Simulation summary

1. orthorhombic LaTiNO2 (No. 24), (001) in-plane biaxial strain of +3%: r²SCAN atomic volume 12.8 Å3/atom
2. tetragonal IrPtPdSi3 (No. 99): PBEsol near-Fermi-level density of states (DOS, window half-width ≈ 0.2 eV) 0.582 states/eV per atom
3. tetragonal TaV5Rh2 (No. 115), (001) in-plane biaxial strain of +2%, no out-of-plane cell relaxation: PBEsol+SOC calculated band gap Eg 0.00 eV
4. hexagonal cesium manganese tribromide (No. 194), (0001) in-plane biaxial strain of +2%: vdW-DF-C09 (remark: not the ground state) net magnetic moment μ 1.00 μB/atom
5. tetragonal CoAu5 (No. 123), (001) in-plane biaxial strain of +1.5%: MACE-MPA-0 (machine-learned potential) energy difference ΔE with respect to the unstrained lattice 1.416 meV atom⁻¹, direction-averaged in-plane stress σip (positive for tension) 0.819 GPa
6. rock-salt GaN (Fm-3m), -0.75% biaxial strain in the (110) plane: r²SCAN energy difference ΔE with respect to the unstrained lattice 1.910 meV atom⁻¹, direction-averaged in-plane stress σip (positive for tension) -4.410 GPa
7. orthorhombic WMoC (No. 29), +1.6% strain applied along the [001] axis: r²SCAN+rVV10 atomic volume 12.4 Å3/atom
8. monoclinic Ti2W3Ni (No. 5), at a pressure of 8 GPa: HSE06 atomic volume 14.8 Å3/atom
9. tetragonal HfPd2In (No. 123), -0.75% strain applied along the [100] axis: PET-OMat-S (machine-learned potential) atomic volume 18.5 Å3/atom
10. LaYFe2CGe2 (Cm): optB88-vdW calculated band gap Eg 0.00 eV
11. WC-type zirconium monotelluride: PBEsol (remark: doubtful) average Fermi velocity 2.636 10⁵ m/s
12. rhombohedral cesium hexabromotantalate(V) (No. 148): PET-MAD-S 1.6 (machine-learned potential) lowest optical phonon frequency at Γ (imaginary shown as negative) 20.47 cm-1
13. trigonal LaMnSbO6 (No. 149): r²SCAN hole effective mass (harmonic mean over directions) 2.812 m_e, largest single-site spin moment (m_max) 2.648 μB, local orbital moment on the most magnetic species -0.018 μB
14. tetragonal Sc3IrRhGe (No. 139): PET-MAD-S 1.6 (machine-learned potential) (remark: doubtful: it relaxed to a cell whose proportions differ from the given one's by over 8%) B0 123 GPa
15. In2O3 (C2/m), at 5 GPa: PBEsol atomic volume 11.9 Å3/atom [experiment: In2O3 (R-3c) at ambient pressure: volume = 12.61 Å³/atom (diffraction)]
16. AlNbF8 (Amm2): evGW0@r²SCAN calculated band gap Eg 10.47 eV
17. tetragonal antimony oxybromide (No. 129): HSE03 absorption edge at α = 10 μm⁻¹ 3.807 eV, reflectivity R(λ = 589 nm) 21.28 %, RI at 589 nm 2.713, absorption index k at 589 nm 0.000, RI at 193 nm 2.044, absorption index k at 193 nm 2.565
18. hexagonal MnGa2Al6 (No. 189): PET-OMat-S (machine-learned potential) elastic stiffness c44 21.55 GPa, ν_VRH 0.345, longitudinal acoustic velocity (polycrystalline average) 5.495 km s⁻¹, transverse sound velocity vt of the polycrystalline aggregate 2.676 km s⁻¹, Debye temperature ΘD from the average sound velocity 355.4 K
19. monoclinic Mg2Cd2Zn3S7 (No. 8): MACE-MPA-0 (machine-learned potential) formation energy per atom -0.93 eV atom⁻¹
20. trigonal VPtSSe3 (No. 156): rVV10 formation energy per atom -0.52 eV atom⁻¹
21. hexagonal Ti4InO3 (No. 194), keeping the Ti4InN3 lattice: AM05 near-Fermi-level density of states (DOS, window half-width ≈ 0.4 eV) 0.595 states/eV per atom
22. tetragonal Pt2NiZn (No. 139), antiferromagnetic order between adjacent (110) planes: PBEsol atomic volume 13.4 Å3/atom
23. tetragonal ScCr2Ge2 (No. 139), (001) in-plane biaxial strain of -1%: HSEsol net magnetic moment μ 0.00 μB/atom
24. Hf3SiO8 (I-42m): vdW-DF2 atomic volume 11.2 Å3/atom
25. Mo2GaC MAX phase (P63/mmc): r²SCAN atomic volume 13.3 Å3/atom
26. trigonal PbZn3SSe3 (No. 156): HSE06 calculated band gap Eg 1.47 eV
27. rhombohedral W6Ni7 (No. 166), (0001) in-plane biaxial strain of +1.5%: MEAM (force field) energy difference ΔE with respect to the unstrained lattice 143.1 meV atom⁻¹, direction-averaged in-plane stress σip (positive for tension) 12.81 GPa
28. rhombohedral In3Te4 (No. 166), -1.5% strain applied along the [0001] axis: r²SCAN+D3(BJ) calculated band gap Eg 0.00 eV
29. triclinic C9H7N5 (No. 2): LDA average electron effective mass 3.07 m_e
30. monoclinic Bi4Sb2Te9 (No. 8): rev-vdW-DF2 formation energy per atom -0.19 eV atom⁻¹
31. tetragonal PdGaSn (No. 99), at a pressure of 4 GPa: PBEsol atomic volume 17.6 Å3/atom
32. monoclinic Hf2Te3OCl4 (No. 8): HSE06+D3 atomic volume 26.3 Å3/atom